EuMn2Sb2 (P-3m1): theory against experiment

### Volume
| source | value | notes |
|---|---|---|
| expt. | 27.71 Å³/atom | diffraction |
| r²SCAN | 27.24 Å³/atom | calculated |
| r²SCAN+rVV10 | 26.69 Å³/atom | calculated |